Simulation summary

Within optB88-vdW, B20 OsSi (remark: without LO-TO splitting) is found to have a highest phonon wavenumber at q = 0 (without LO–TO splitting) of 472 cm⁻¹.

Within GGA-PBEsol, CdFeTe2 (P-4m2) (+1% biaxial strain in the (001) plane) is found to have a magnetic moment of 0.00 μB per atom.

orthorhombic ZrVSi2 (Pmc2_1, No. 26) (on the lattice of ZrTiSi2) was studied in GGA-PBE, where its electronic DOS in a window of about ±0.2 eV centered on the Fermi energy equals 0.726 states/eV per atom.

Within LDA, WMoTe4 (P-6m2) is found to have a volume of 24.2 Å³/atom.

hexagonal Be3AlPBi2 (P-6m2, No. 187) (at 4 GPa) was studied in GGA-PBE, where its electronic DOS in a window of about ±0.2 eV centered on the Fermi energy equals 0.231 states/eV per atom.

orthorhombic HfZr2O6 (Immm, No. 71) was studied in r²SCAN, where its calculated bandgap equals 4.01 eV.

Within HSE06@PBE, orthorhombic HfGe2SiO8 (Cmmm, No. 65) (+3.6% uniaxial strain along [010], other dimensions held) is found to have a calculated bandgap of 4.02 eV.

monoclinic Mn3Ag4ZnO8 (C2/m, No. 12) was studied in r²SCAN, where its maximum local spin moment equals 3.740 μB.

rhombohedral Ga5AlAs6 (R3, No. 146) was studied in GFN1-xTB (tight binding), where its C44 equals 23.07 GPa, its Hill-averaged Poisson ratio equals 0.271, its empirical-model Hv equals 4.432 GPa, its polycrystalline P-wave velocity equals 4.395 km/s, its vt (polycrystal) equals 2.464 km/s and its ΘD (elastic) equals 284.6 K.

Within r²SCAN, NaCl-type NaH (remark: doubtful; without LO-TO splitting) is found to have a highest phonon wavenumber at q = 0 (without LO–TO splitting) of 470 cm⁻¹. Measurements on it find a highest zone-centre phonon of 500.3 cm⁻¹ (powder, zone-centre TO phonon).

Within r²SCAN, hexagonal MnFeSb (P-62m, No. 189) is found to have an enthalpy of formation of 0.14 eV/atom.

LuScSi2O7 (C2) was studied in r²SCAN, where its enthalpy of formation equals -3.47 eV/atom.

tetragonal TiInP2 (P4/mmm, No. 123) (on the lattice of ScInP2) was studied in r²SCAN, where its average nearest-neighbor distance ⟨dNN⟩ equals 2.692 Å and its Ti-site bond length averaged over the 6 nearest neighbours equals 2.716 Å.

GeSi3O8 (P321) (-1% biaxial strain in the (0001) plane) was studied in MACE-MPA-0+D3(BJ) (machine-learned potential), where its volume equals 16.0 Å³/atom.

trigonal MgSi2 (P-3m1, No. 164) was studied in GGA-PBEsol, where its softest optical mode frequency at q = 0 (negative if unstable) equals 130.4 cm⁻¹.

Within optB88-vdW, trigonal MoSeTe (P-3m1, No. 164) (remark: doubtful: it includes the strain energy of another functional's geometry) is found to have a relative energy taking the P-6m2 atomic ordering with 0% unlike-species pairs as zero of -1.568 meV per atom.

orthorhombic SiO2 (Ima2, No. 46) was studied in non-SCC DFTB (tight binding), where its volume equals 16.8 Å³/atom. Experimentally, SiO2 (P3121) has a volume of 12.56 Å³/atom (diffraction).

β-InSe (-4.5% biaxial strain in the (0001) plane) was studied in HSE06@PBE, where its calculated bandgap equals 1.79 eV. Experimentally, InSe (P63/mmc) has a band gap of 1.34 eV (as the energy of the lowest free exciton, at 17 K, by optical absorption, on a single crystal).

Within PET-OMAD-S+D3(BJ) (machine-learned potential), SnSiO4 (P2) (-1.5% uniaxial strain along [010]) is found to have an E_strained − E_unstrained of 0.197 meV per atom and a σ (uniaxial, tension positive) of -0.334 GPa.

KLaWO4 (I4mm) was studied in GGA-PBE, where its electronic DOS in a window of about ±0.2 eV centered on the Fermi energy equals 0.409 states/eV per atom.

tetragonal Ni2AsBr (P-4m2, No. 115) (+2.4% uniaxial strain along [100]) was studied in r²SCAN, where its volume equals 18.8 Å³/atom.

monoclinic B2NP (Cm, No. 8) was studied in GFN1-xTB (tight binding), where its calculated bandgap equals 2.00 eV.

Within GFN1-xTB (tight binding), zinc-blende BP (F-43m) (-1% uniaxial strain along [110]) is found to have a volume of 11.9 Å³/atom. In the lab, unstrained BP (F-43m) shows a volume of 11.77 Å³/atom (diffraction).

orthorhombic CSn5 (Imm2, No. 44) (at 2 GPa) was studied in GGA-PBE, where its electronic DOS in a window of about ±0.2 eV centered on the Fermi energy equals 0.156 states/eV per atom.

Within rev-vdW-DF2, monoclinic ordered GeS0.125Se0.875 (Pm, No. 6) (+1.2% uniaxial strain along [010]) is found to have a unit-cell parameter a of 8.623 Å, a b-axis length of 3.918 Å, a lattice parameter c of 11.04 Å, a density ρ of 5.191 g cm⁻³, an average nearest-neighbor distance ⟨dNN⟩ of 2.558 Å and a d_min(Se–first shell) of 2.573 Å.

1T-TiSe2 (P-3m1, No. 164) was studied in PBE+D3(BJ), where its unit-cell parameter a equals 3.481 Å, its lattice parameter c equals 5.850 Å, its density ρ equals 5.568 g cm⁻³, its average nearest-neighbor distance ⟨dNN⟩ equals 2.541 Å, its d_min(Ti–first shell) equals 2.541 Å and its longest Ti–X distance (X = first-shell neighbor) equals 2.541 Å. As measured, it has a = 3.54 Å (CdI2 type) and a density of 5.26 g/cm³ (hexagonal).

ScTaO4 (P-4m2) was studied in GGA-PBE, where its enthalpy of formation equals -3.09 eV/atom.

trigonal SnPt2Te6 (P-3m1, No. 164) was studied in optB88-vdW, where its calculated bandgap equals 0.00 eV.

tetragonal BaSrHfNbO6 (I-4m2, No. 119) was studied in AM05, where its electronic DOS in a window of about ±0.4 eV centered on the Fermi energy equals 0.225 states/eV per atom.

tetragonal TiWRu2 (P4/mmm, No. 123) was studied in GGA-PBEsol, where its volume equals 14.3 Å³/atom.

trigonal Cd4Hg2SeS5 (P3m1, No. 156) (+4.5% biaxial strain in the (11-20) plane) was studied in PET-OMAD-S+D3(BJ) (machine-learned potential), where its E_strained − E_unstrained equals 26.15 meV per atom and its average in-plane stress (tensile positive) equals 3.886 GPa.

Within LDA, Sn4S2SeTe (Pm) (-1% biaxial strain in the (100) plane) is found to have a harmonic average of the effective mass of holes over crystal directions of 0.493 m_e.